Simulation summary

monoclinic ordered NiGe0.25Si0.75 (space group P21) | r²SCAN | N(E) within ~0.4 eV of E_F 0.271 states/eV per atom
CdZnS2 (space group Ima2), -3% biaxial strain in the (100) plane | Stillinger-Weber (force field) | mean atomic volume 21.4 A^3/atom
tetragonal Mg3PdCu8 (space group P-4m2), strained +2.25% in shear between [100] and [001] | PBEsol | N(E) within ~0.4 eV of E_F 0.354 states/eV per atom | shearing stress 1.307 GPa
cubic HfN (hafnium(III) nitride) (space group Fm-3m), with the lattice vectors of TiN | PBEsol (remark: without LO-TO splitting) | highest optical phonon frequency at Γ 724 1/cm
rhombohedral ordered CdS0.2Se0.4Te0.4 (space group R3m) | PBEsol | bulk modulus 48 GPa
Er2TcCo3 (space group P63/mmc) | PBE | heat of formation -0.20 eV/atom
monoclinic CdHgZnTe3 (space group Cm), ordered, space group Cm, 57% unlike pairs | PBE | mean atomic volume 33.8 A^3/atom
GeSi7C8 (space group P3m1) | PET-OMat-S (machine-learned potential) | mean atomic volume 10.7 A^3/atom
tetragonal Ti2Rh (space group I4/mcm) | LDA (remark: doubtful: it includes the strain energy of another functional's geometry) | heat of formation -0.42 eV/atom
TlI-type silver monochloride | GW (G0W0 from PBE) | calculated bandgap 1.56 eV; vs measured: AgCl (Fm-3m): band gap 3.25 eV (0 K, indirect)
cubic Be2Sc (space group Fd-3m), at 9 GPa | r²SCAN (remark: doubtful) | N(E) within ~0.2 eV of E_F 0.411 states/eV per atom
rhombohedral GaInO3 (space group R3c), biaxial ε_∥ = -1.5%, (0001) plane | CHGNet 0.3.0+D3(BJ) (machine-learned potential) | mean atomic volume 11.1 A^3/atom; vs measured: unstrained GaInO3 (P63/mmc): volume 11.42 Å³/atom (diffraction)
cubic VFeP (space group F-43m) | PBEsol | mean atomic volume 12.4 A^3/atom
NaCl-type hafnium(IV) carbide | PBE | N(E) within ~0.2 eV of E_F 0.140 states/eV per atom | VRH shear modulus G 182.3 GPa | Young's modulus (Voigt–Reuss–Hill average) 436.6 GPa | C11 513.4 GPa | C12 104.1 GPa | C44 168.7 GPa; vs measured: shear modulus 193 GPa (polycrystal, 298 K, C/Hf 0.967, adjusted to zero porosity), Young's modulus 424 GPa (rock salt), C11 500 GPa, C12 114 GPa (B1 NaCl, 298 K), C44 180 GPa (B1 NaCl, 298 K)
tetragonal Li3AgCl3Br (space group I4mm), -2% uniaxial strain parallel to [110] | PBE+D3 | elastic strain energy 1.042 meV per atom | axial stress under uniaxial loading (tensile positive) -0.863 GPa
tetragonal LaAl6 (space group P4/nbm) | MACE-MPA-0 (machine-learned potential) (remark: without LO-TO splitting) | highest optical phonon frequency at Γ 364 1/cm